Calculated properties

PBE+U run on triclinic NaTl2CoF6 (P-1) finished: a = 6.061 Å, cell length b = 6.069 Å, lattice constant c = 10.46 Å
MS2 run on wurtzite aluminum nitride (P63mc) finished: calculated band-gap energy = 4.41 eV [experiment: band gap = 6.2 eV (wurtzite, 298 K)]
rVV10 run on hexagonal SbNbSe4 (P-6m2) finished: compression modulus = 38 GPa
HSE06@PBE run on GaB2N2P (Cm), at 10 GPa finished: calculated band-gap energy = 1.76 eV
PBEsol run on PtPdGeSi (Pm), +0.8% uniaxial strain along [100] finished: D(E) averaged from about 0.2 eV below to about 0.2 eV above EF = 0.276 states/eV per atom, energy difference ΔE with respect to the unstrained lattice = 0.373 meV atom⁻¹, uniaxial stress σ (positive in tension) = 1.118 GPa
r2SCAN+rVV10 run on rhombohedral MgFeO3 (R-3), biaxially strained by +3% in the (0001) plane finished: total magnetic moment per atom = 0.55 μB per atom
PBE run on hexagonal WNbSb2 (P-6m2) finished: D(E) averaged from about 0.2 eV below to about 0.2 eV above EF = 0.724 states/eV per atom, mean magnitude of the group velocity on the Fermi surface = 3.316 10⁵ m/s
PBEsol run on MgCdZnTe3 (P3m1) finished: calculated minimum vertical band gap = 1.020 eV
PET-MAD-S 1.6 (machine-learned potential) run on hexagonal tantalum phosphide (P-6m2), fixed MoP cell finished: compression modulus = 270 GPa [experiment: unstrained TaP (I41md): bulk modulus = 225 GPa (synchrotron XRD in a diamond anvil cell)]
HSE06@PBE run on wurtzite CdSe (P63mc), +3% uniaxial strain along [11-20] finished: calculated band-gap energy = 1.46 eV [experiment: unstrained CdSe (α, P63mc): band gap = 1.74 eV (298 K)]
r2SCAN+rVV10 run on tetragonal copper(II) selenide (P4/nmm), uniaxial strain ε = -0.8% along [110] (remark: without LO-TO splitting) finished: highest Γ-point phonon frequency = 237 cm⁻¹ [experiment: unstrained CuSe (hexagonal CuSe, P63/mmc): highest zone-centre phonon = 262 cm⁻¹ (powder, micro-Raman spectroscopy)]
r2SCAN+rVV10 run on monoclinic W3SnSe3Te5 (Pm) finished: calculated band-gap energy = 0.00 eV
LDA+U run on spinel manganese thiochromite (Fd-3m) (remark: not the ground state) finished: maximum site-projected spin moment = 4.205 μB [experiment: ordered moment = 4.7 μB (powder, for Mn, 4.2 K, neutron diffraction)]
PET-OMat-S (machine-learned potential) run on zinc-blende iron mononitride (F-43m) finished: polycrystalline longitudinal sound velocity = 7.320 km s⁻¹, shear sound speed (polycrystalline) = 3.034 km s⁻¹, Debye temperature from elastic constants = 483.8 K
PET-OMat-S (machine-learned potential) run on monoclinic lithium niobate (P21/c), uniaxial strain ε = +2% along [010] finished: average volume per atom = 12.7 Å^3/atom [experiment: unstrained LiNbO3 (R3c): volume = 10.62 Å³/atom (diffraction)]
TPSS run on CeVO3 (Pm-3m) (remark: doubtful) finished: maximum site-projected spin moment = 1.556 μB
LDA run on PbZnSSe (P3m1), -3% uniaxial strain along [0001] finished: energy difference ΔE with respect to the unstrained lattice = 1.270 meV atom⁻¹, uniaxial stress σ (positive in tension) = -0.593 GPa
WC run on rhombohedral CsGa7 (R-3m), uniaxial strain ε = +1% along [0001] finished: calculated band-gap energy = 0.00 eV
LAK run on TiMoCo4 (F-43m) (remark: doubtful: it includes the strain energy of another functional's geometry) finished: formation enthalpy = 0.34 eV atom⁻¹
r2SCAN+D4 run on cubic bismuth disulfide (Pa-3) finished: ΔE (vs. C2/m phase) = 333.2 meV atom⁻¹
PBE0@PBE run on KNbO3 (Pm-3m) finished: calculated band-gap energy = 4.09 eV
PBE run on rhombohedral Mg4MnO5 (R-3m), uniaxial strain ε = +1.6% along [0001] finished: average volume per atom = 10.0 Å^3/atom
HSE06@PBE run on monoclinic ordered Hg0.5Zn0.5S (Cm), uniaxial strain ε = -3% along [010] finished: calculated band-gap energy = 1.36 eV
PBE+U run on tetragonal Na3Mn2F7 (I4/mmm) finished: formation enthalpy = -2.89 eV atom⁻¹
LDA run on ScCu2 (I4/mmm) finished: D(E) averaged from about 0.2 eV below to about 0.2 eV above EF = 0.362 states/eV per atom, mean magnitude of the group velocity on the Fermi surface = 5.176 10⁵ m/s
SevenNet-l3i5 (machine-learned potential) run on Zn2Ga2O5 (P63/mmc) (remark: without LO-TO splitting) finished: highest Γ-point phonon frequency = 619 cm⁻¹
r²SCAN run on Ru2NiSi6 (I4/mmm) finished: average volume per atom = 14.2 Å^3/atom
HSE06 run on SnSi2Ge3 (P3m1) finished: calculated band-gap energy = 0.00 eV
PET-OMAD-S (machine-learned potential) run on rock-salt gallium nitride finished: compression modulus = 246 GPa [experiment: bulk modulus = 208 GPa (rock salt, high-pressure phase, bulk sample, high-pressure X-ray diffraction)]
SevenNet-0 (machine-learned potential) run on tetragonal Na4TaO4 (I4/m) finished: average volume per atom = 15.8 Å^3/atom
PBE+D3(BJ) run on hexagonal sodium antimonide, biaxially strained by +1.5% in the (0001) plane (remark: without LO-TO splitting) finished: highest Γ-point phonon frequency = 210 cm⁻¹
PET-MAD-S 1.6 (machine-learned potential) run on orthorhombic NbWMoSi6 (Fmm2), biaxially strained by -2.4% in the (001) plane finished: energy difference ΔE with respect to the unstrained lattice = 25.59 meV atom⁻¹, mean in-plane stress σ∥ (positive = tensile) = -13.36 GPa